{"formula": "TaPt2", "sg": "Pnma", "xc": "r2SCAN+D3(BJ)", "electronic DOS in a window of about ±0.4 eV centered on the Fermi energy [states/eV per atom]": 0.515}
{"formula": "In2Al2P3As", "sg": "Cm", "xc": "DFT-HSE06", "calculated largest energy gap near the Fermi level [eV]": 1.794, "calculated electronic gap between occupied and empty levels [eV]": 1.794}
{"formula": "Co4Ga3Al", "sg": "P4/mmm", "case": "(1 1 0) slab, 6.0 Å thick film", "xc": "DFT-PBEsol", "electron work function [eV]": 4.93}
{"formula": "Ta5Si3", "sg": "Fmmm", "xc": "DFT-PBEsol", "electronic DOS in a window of about ±0.4 eV centered on the Fermi energy [states/eV per atom]": 0.360}
{"formula": "Al2InGaTe2Se2", "sg": "Pm", "xc": "HSE06+D3", "atomic volume [A^3/atom]": 29.3}
{"formula": "Cr2B", "sg": "Fddd", "case": "(010) surface, 5.5 Å film", "xc": "DFT (LDA)", "electron work function [eV]": 4.03, "expt.": "Cr2B (Fddd): work function = 2.46 eV (extrapolated to 0 K from linear high-temperature dependence)"}
{"formula": "BaPd2SnSb", "sg": "P4/nmm", "case": "(1 0 0) slab, 7.0 Å thick film", "xc": "DFT-PBEsol", "surface formation energy [J/m2]": 0.86}
{"formula": "Ba3Pd2Ga2", "sg": "Immm", "case": "(1 0 0) slab, 8.7 Å thick film", "xc": "DFT-PBEsol", "electron work function [eV]": 2.76}
{"formula": "CuBS2", "sg": "I-42d", "case": "Mo on the Cu site (MoCu), 1/10 substitution", "xc": "DFT (LDA)", "remark": "doubtful: it includes the strain energy of another functional's geometry", "substitution energy [eV]": 3.53}
{"formula": "TiNbVSn", "sg": "F-43m", "xc": "GAM", "remark": "doubtful", "calculated energy band gap [eV]": 0.00}
{"formula": "Rb4SeTe", "sg": "R-3m", "xc": "PET-MAD-S 1.6 (machine-learned potential)", "bulk modulus K [GPa]": 13}
{"formula": "NiWO4", "sg": "P2/c", "case": "Na substituting for W, 1 in 4", "xc": "DFT-HSE06", "remark": "not the ground state", "calculated largest energy gap near the Fermi level [eV]": 0.618, "calculated electronic gap between occupied and empty levels [eV]": 0.573, "total magnetization of the cell [μ_B]": 5, "maximum site-projected spin moment [μ_B]": 1.028, "expt.": "undoped NiWO4 (monoclinic wolframite, P2/c): band gap = 3.0 eV (powder, 300 K, optical absorption)"}